DFT results

Zn3PtY3Ge2 (space group P-62m, hexagonal)
functional: r²SCAN
bulk modulus B0: 92 GPa

Mg3LaAs3 (space group R-3, rhombohedral)
functional: r2SCAN+rVV10
bulk modulus B0: 57 GPa

PuScRbBr6 (space group P-31c, trigonal)
functional: r2SCAN+rVV10
bulk modulus B0: 14 GPa

Y2Pd4InSn (space group P-3m1)
functional: r²SCAN
bulk modulus B0: 112 GPa

GaZn4Ag4 (space group I4/mmm, tetragonal)
functional: r²SCAN
bulk modulus B0: 97 GPa

Ti4Ru5In (space group P4/mmm)
functional: r²SCAN
bulk modulus B0: 218 GPa

GaRu3Sc4 (space group R-3m, rhombohedral)
functional: r²SCAN
bulk modulus B0: 135 GPa

MnSr2O4 (space group P21/c, monoclinic)
functional: r2SCAN+U
bulk modulus B0: 81 GPa
experiment: MnSr2O4 (layered perovskite, I4/mmm): bulk modulus 129 GPa (quoted from earlier high-pressure experiment)

CaGaF6 (space group Fm-3m)
functional: r²SCAN
bulk modulus B0: 60 GPa

SnNiY (space group P-62m, hexagonal)
functional: r²SCAN
bulk modulus B0: 101 GPa

Ir2Ta2Ca (space group I4/mmm, tetragonal)
functional: r²SCAN
bulk modulus B0: 163 GPa

TaZr4C4 (space group I4/m, tetragonal)
functional: r²SCAN
bulk modulus B0: 203 GPa